Task: estimate the GGA-PBEsol result for the Au-Ag compound AuAg6 in R-3m (under 2.5 GPa).
Answer: volume 16.5 Å³ per atom

Q: What does HISS+SOC give for the Ta-Rh-Al compound TaRh2Al5 in I4/mmm (under 6 GPa)?
A: The volume is 14.0 Å³ per atom.

When CaMgV2O7 (P21/c) is measured, the volume is 12.36 Å³/atom (diffraction).
Q: What does HSE give for the calcium magnesium vanadium oxide CaMgV2O7 in C2?
A: The volume is 13.3 Å³ per atom.

Q: What does OFR2 give for VTi2Si3C6 in P3m1 (+2% strain applied along the [11-20] axis)?
A: The volume is 11.6 Å³ per atom.

Q: What does r²SCAN give for TiMo3W2PtIr in Pm?
A: The volume is 15.5 Å³ per atom.

In experiments on Zr3Sn (Pm-3n), the volume is 22.31 Å³/atom (diffraction).
Q: What does PET-OMat-S (machine-learned potential) give for the Zr-Sn compound Zr3Sn in P6_3/mmc?
A: The volume is 22.3 Å³ per atom.

Q: What does SevenNet-l3i5 (machine-learned potential) give for the Pt-Cu compound Pt5Cu7 in Cmmm?
A: The volume is 13.6 Å³ per atom.

As measured, TiO2 (P42/mnm) has a volume of 10.39 Å³/atom (diffraction).
Q: What does HSE give for TiO2(B) in C2/m?
A: The volume is 11.8 Å³ per atom.

Task: estimate the GGA-PBEsol result for PdNi4Cu4In3 in P3m1 (at 6 GPa).
Answer: volume 12.9 Å³ per atom

Task: estimate the r²SCAN result for the tungsten ruthenium cobalt silicide W2RuCo2Si4 in P3m1.
Answer: volume 14.4 Å³ per atom

Task: estimate the SevenNet-0 (machine-learned potential) result for the Li-Cd-Sn compound Li2CdSn in Fm-3m.
Answer: volume 19.2 Å³ per atom

Q: What does r²SCAN give for the vanadium chromium magnesium boride VCr2MgB4 in Pmmm?
A: The volume is 9.3 Å³ per atom.